First-principles data

DFT (PBEsol) gives manganese(II) telluride in Fm-3m (under biaxial strain of +1% in the (111) plane) (remark: not the ground state) a lattice constant a of 5.610 Å, a density of 6.869 g/cm³, a mean distance to the nearest neighbour of 2.805 Å, a shortest distance from Te to its first shell of neighbours of 2.805 Å, a longest distance from Te to its first shell of neighbours of 2.805 Å and a strain normal to the (111) plane of -0.950 %. In experiments on unstrained MnTe (hexagonal, P63/mmc), the density is 6 g/cm³ (298 K).
DFT (PBE) gives Co3Ag3Sn2 in Pmm2 (+1% biaxial strain in the (100) plane) a lattice constant a of 4.433 Å, a lattice constant b of 5.817 Å, a lattice constant c of 5.157 Å, a density of 9.214 g/cm³, a mean distance to the nearest neighbour of 2.655 Å and a shortest distance from Sn to its first shell of neighbours of 2.684 Å.
DFT-LDA predicts that SnSi4CGe4 in R3m (9 GPa) has a lattice constant a of 3.679 Å, a lattice constant c of 46.32 Å, a density of 4.896 g/cm³, a mean distance to the nearest neighbour of 2.205 Å, a shortest distance from C to its first shell of neighbours of 1.864 Å and a longest distance from C to its first shell of neighbours of 1.864 Å.
DFT (PBE) gives TaVO5 in Pmn21 a lattice constant a of 3.756 Å, a lattice constant b of 3.981 Å, a lattice constant c of 12.48 Å, a density of 5.551 g/cm³, a mean distance to the nearest neighbour of 1.788 Å and a shortest distance from Ta to its first shell of neighbours of 1.831 Å.
DFT (PBE) predicts that YInN2 in P4/mmm (-2% axial strain in the [110] direction) has a lattice constant a of 3.380 Å, a lattice constant c of 4.841 Å, a density of 6.961 g/cm³, a mean distance to the nearest neighbour of 2.359 Å, a shortest distance from Y to its first shell of neighbours of 2.359 Å and a longest distance from Y to its first shell of neighbours of 2.420 Å.
DFT (PBE) predicts that HfTi2VS8 in Pmmm has a lattice constant a of 3.463 Å, a lattice constant b of 8.363 Å, a lattice constant c of 8.407 Å, a density of 3.967 g/cm³, a mean distance to the nearest neighbour of 2.397 Å and a shortest distance from Ti to its first shell of neighbours of 2.364 Å.
r2SCAN meta-GGA predicts that In2Al4P3As3 in Cm has a lattice constant a of 13.36 Å, a lattice constant b of 4.042 Å, a lattice constant c of 11.45 Å, a density of 3.893 g/cm³, a mean distance to the nearest neighbour of 2.420 Å and a β of the conventional cell of 115.3 °.
DFT (PBEsol) gives Ge3Si7 in Imm2 (under biaxial strain of -0.8% in the (001) plane) a lattice constant a of 3.858 Å, a lattice constant b of 3.860 Å, a lattice constant c of 27.63 Å, a density of 3.346 g/cm³, a mean distance to the nearest neighbour of 2.362 Å and a shortest distance from Si to its first shell of neighbours of 2.350 Å.
rVV10 predicts that GeBiSb3Te7 in P3m1 has a lattice constant a of 4.397 Å, a lattice constant c of 24.05 Å, a density of 6.351 g/cm³ and a mean distance to the nearest neighbour of 3.084 Å.
DFT (PBE) gives Hf2NS in Pmm2 a lattice constant a of 3.129 Å, a lattice constant b of 3.249 Å, a lattice constant c of 5.811 Å, a density of 11.33 g/cm³ and a mean distance to the nearest neighbour of 2.411 Å.
DFT (PBEsol) predicts that alpha-silicon nitride (+0.5% axial strain in the [1-100] direction) has a lattice constant a of 7.799 Å, a lattice constant c of 5.629 Å, a density of 3.152 g/cm³, a mean distance to the nearest neighbour of 1.733 Å, a shortest distance from N to its first shell of neighbours of 1.726 Å and a longest distance from N to its first shell of neighbours of 1.755 Å. In the lab, unstrained Si3N4 (α, P31c) shows a = 7.753, c = 5.618 Å (X-ray diffraction) and a density of 3.2 g/cm³ (300 K).
DFT (PBE) gives Dy2FeGa8 in P4/mmm a lattice constant a of 4.239 Å and a lattice constant c of 11.19 Å. In experiments on it, a = 4.229, c = 11.097 Å (Ho2CoGa8 type).
r2SCAN meta-GGA predicts that 27R-silicon carbide has a lattice constant a of 3.077 Å, a lattice constant c of 67.98 Å, a density of 3.225 g/cm³, a mean distance to the nearest neighbour of 1.884 Å, a shortest distance from C to its first shell of neighbours of 1.883 Å and a longest distance from C to its first shell of neighbours of 1.894 Å. Experiment gives it a = 3.073, c = 67.86 Å (27R) and a density of 3.21 g/cm³ (27R).
DFT (PBEsol) predicts that Zr2CdP2 in P4mm (10 GPa) has a lattice constant a of 4.285 Å, a lattice constant c of 5.818 Å, a density of 5.546 g/cm³ and a mean distance to the nearest neighbour of 2.482 Å.
DFT (PBE) gives CsCrP2Se7 in C2 a lattice constant a of 9.228 Å, a lattice constant b of 10.30 Å, a lattice constant c of 7.441 Å, a density of 3.795 g/cm³, a mean distance to the nearest neighbour of 2.396 Å and a β of the conventional cell of 98.28 °.
DFT (PBEsol) predicts that CsCNS in Pnma (under biaxial strain of -1% in the (001) plane) has a lattice constant a of 7.852 Å, a lattice constant b of 6.169 Å, a lattice constant c of 8.311 Å, a density of 3.151 g/cm³, a mean distance to the nearest neighbour of 1.783 Å and a shortest distance from Cs to its first shell of neighbours of 3.117 Å. As measured, CsCNS (Pnma) has a = 7.978, b = 6.332, c = 8.332 Å (diffraction, on the paper's own axes). As measured, unstrained CsCNS (orthorhombic, Pnma) has a density of 2.98 g/cm³.
DFT (PBEsol) predicts that RuCoNiSi6 in I4mm (6 GPa) has a lattice constant a of 3.743 Å, a lattice constant c of 16.73 Å, a density of 5.486 g/cm³, a mean distance to the nearest neighbour of 2.302 Å, a shortest distance from Co to its first shell of neighbours of 2.269 Å and a longest distance from Co to its first shell of neighbours of 2.296 Å.
PBE+D3(BJ) predicts that Hf2ZrNbS8 in P-3m1 has a lattice constant a of 3.544 Å, a lattice constant c of 22.92 Å, a density of 5.311 g/cm³ and a mean distance to the nearest neighbour of 2.526 Å.
PBE+U gives LiFeAs2O7 in C2 a lattice constant a of 6.787 Å, a lattice constant b of 8.433 Å, a lattice constant c of 4.824 Å and a β of the conventional cell of 104.3 °.
DFT (PBE) predicts that chromium metal in Im-3m (remark: doubtful) has a lattice constant a of 2.845 Å, a density of 7.500 g/cm³ and a mean distance to the nearest neighbour of 2.464 Å. When it is measured, a = 2.884 Å (293 K) and the density is 7.2 g/cm³ (bcc, 293 K).
DFT (PBEsol) gives Ge5SiN8 in R-3m (under biaxial strain of -1.6% in the (0001) plane) a lattice constant a of 5.674 Å, a lattice constant c of 14.17 Å, a density of 6.345 g/cm³, a mean distance to the nearest neighbour of 1.890 Å, a shortest distance from Ge to its first shell of neighbours of 1.871 Å and a longest distance from Ge to its first shell of neighbours of 1.978 Å.
DFT (PBEsol) gives Sr2RuNbO6 in P4/mmm a lattice constant a of 3.984 Å, a lattice constant c of 7.878 Å, a density of 6.178 g/cm³ and a mean distance to the nearest neighbour of 2.115 Å.
PBE+D3(BJ) predicts that WMoSe4 in P21/m (-2.4% axial strain in the [100] direction) has a lattice constant a of 5.768 Å, a lattice constant b of 3.296 Å, a lattice constant c of 12.70 Å, a density of 8.207 g/cm³, a mean distance to the nearest neighbour of 2.542 Å and a shortest distance from Mo to its first shell of neighbours of 2.511 Å.
r2SCAN meta-GGA predicts that Hf3CN2 in P2/m (+1% biaxial strain in the (100) plane) has a lattice constant a of 5.551 Å, a lattice constant b of 3.250 Å, a lattice constant c of 7.964 Å, a density of 13.30 g/cm³, a mean distance to the nearest neighbour of 2.266 Å and a shortest distance from Hf to its first shell of neighbours of 2.251 Å.